| Formula | Symmetry | System | Method | Remark | Total magnetic moment per atom [μ_B/atom] | measured |
|---|---|---|---|---|---|---|
| MnNiVO$_{4}$ | Cmcm, no. 63 | - | PBE+U | - | 0.57 | - |
| Li$_{2}$NiAlO$_{4}$ | C2/m, no. 12 | +1.5% biaxial strain in the (001) plane | optB88-vdW | - | 0.12 | - |
| FePO$_{4}$ (iron phosphate) | Cmcm, no. 63 | spins alternating (001) planes | rSCAN | - | 0.00 | - |
| WCrN$_{2}$ | P3m1, no. 156 | - | PBEsol | - | 0.42 | - |
| Co$_{3}$Ru$_{2}$PtSi$_{3}$ | Amm2, no. 38 | on the lattice of Pd3Ru2PtSi3 | PBEsol | - | 0.51 | - |
| Co$_{3}$Pd$_{2}$Ni$_{3}$ | Pm, no. 6 | +2% biaxial strain in the (001) plane | PBEsol | - | 1.04 | - |
| KTiSe$_{2}$ | R3m, no. 160 | - | PBEsol | - | 0.21 | - |
| Gd$_{2}$SeP | R-3m, no. 166 | +1.5% biaxial strain in the (0001) plane | PBEsol | - | 0.00 | - |
| cubic calcium ruthenium trioxide | Pm-3m, no. 221 | at 2.5 GPa | PBEsol | - | 0.27 | - |
| MnNBr | P-6m2 | at 3 GPa | rVV10 | not the ground state | 1.32 | - |
| AgCrP2Se6 | C2 | - | LDA | - | 0.30 | - |
| L21 Ni$_{2}$MnIn | - | - | PBE | - | 1.06 | net moment 1.1 μB/atom |
| Co3Cu2 | P-3m1 | - | LDA | - | 0.93 | - |
| VReSe$_{4}$ | P-6m2, no. 187 | on the lattice of MoReSe4 | PBE | - | 0.18 | - |
| Fe$_{2}$PtPdNi$_{4}$ | Pmmm, no. 47 | - | WC | - | 1.17 | - |
| Cr4CN3 | Pm-3m | - | PBEsol | not the ground state; doubtful | 0.73 | - |
| Nb$_{4}$CoP | P4/mcc, no. 124 | - | PBE | - | 0.00 | - |
| Pb2CeWS6 | P4/mmm | - | PBE | doubtful | 0.10 | - |
| LaGdO$_{3}$ (lanthanum gadolinium oxide) | P3m1, no. 156 | - | LDA | - | 1.40 | - |
| Fe$_{3}$Sn | P6$_{3}$/mmc, no. 194 | spins ferromagnetic | BLYP | - | 1.77 | Fe3Sn (P63/mmc): net moment 1.7 μB/atom (at 2 K, by SQUID magnetometry, on a single crystal) |
| CdCrTe$_{2}$ | Cm, no. 8 | - | PBEsol | not the ground state | 0.00 | - |
| VTaO$_{4}$ | I-4m2, no. 119 | spins alternating (110) planes | PBEsol | - | 0.00 | - |
| Sr2TiFeO6 | Fm-3m | on the lattice of Sr2RuFeO6 | AM05 | - | 0.20 | - |
| CaFeReO$_{6}$ | Pc, no. 7 | - | PBE+U | - | 0.00 | - |